Computed values

Crystal	Space group	System	Functional	Remark	Result	measured
Mn3Al8CdSi	Cm	far configuration	DFT (r2SCAN)	doubtful: the moment doesn't fit the electron count, so bands are partly filled on this k-mesh	theoretical highest occupied to lowest unoccupied eigenvalue gap 0.000 eV	-
HfPdZn4	P6/mmm	Li incorporated on the Zn sublattice, on 1 of 24 sublattice sites	optPBE-vdW	doubtful: it includes the strain energy of another functional's geometry	substitution energy E_sub 0.01 eV	-
Ba2Sr4N3H3	C2/m	-	PET-OMAD-S (machine-learned potential)	-	volume per atom 20.1 Å3/atom	-
Rb2NbCl6	Fm-3m	Ta incorporated on the Nb sublattice, on 1 of 4 sublattice sites	r2SCAN+D3(BJ)	-	substitution energy E_sub -0.09 eV	-
LaSeCl(100)	Pnma	18.8 Å thick	hybrid DFT (HSE06)	-	E_vac − E_CBM 4.35 eV	-
Ti4Ga5Sn	P4/m	Hg substituting for Ga (next to 5 Ga, 1 Sn and 6 Ti), 1 in 15	SOGGA11	-	density of states within about 0.4 eV of the Fermi energy 0.570 states/eV per atom	-
BaCuSn2	Cmcm	-	MS-PBEl	-	density of states within about 0.2 eV of the Fermi energy 0.422 states/eV per atom	-
orthorhombic indium(II) sulfide	Pnnm	W incorporated on the In sublattice, on 1 of 16 sublattice sites	hybrid DFT (HSE06)	doubtful: the moment doesn't fit the electron count, so bands are partly filled on this k-mesh	theoretical highest occupied to lowest unoccupied eigenvalue gap 0.000 eV; total spin moment per cell 2.75 Bohr magnetons; maximum local spin moment 1.866 Bohr magnetons	-
ordered Mo0.5W0.5Cl3Br	Imm2	-	r2SCAN+rVV10	-	ΔE_f -1.07 eV/atom	-
Mg4YAg	Pmma	-	DFT (PBEsol)	-	lowest zone-center optical phonon frequency (negative if imaginary) 74.13 1/cm	-
AgPbAsS3	P2_1/c	-	hybrid DFT (HSE06)	-	volume per atom 24.1 Å3/atom	volume = 22.90 Å³/atom (diffraction)
ordered Hf0.5Ti0.5Se1.75Te0.25	Pm	-	rVV10	-	density of states within about 0.4 eV of the Fermi energy 0.369 states/eV per atom	-
ordered Sn0.4Ge0.6S0.2Te0.8	Cm	-	DFT-LDA	-	ΔE_f -0.18 eV/atom	-
Ti4NiCu	P4/mmm	-	EAM (force field)	doubtful: it relaxed to a cell whose proportions differ from the given one's by over 8%	bulk modulus B 114 GPa	-
ordered K1.5Rb0.5CdCl2Br2	Amm2	-	MS1	-	volume per atom 33.2 Å3/atom	-
CuGeO3	-	Li substituting for Cu in a sheet, 1 in 6	r2SCAN+rVV10	-	ionization potential 7.00 eV	-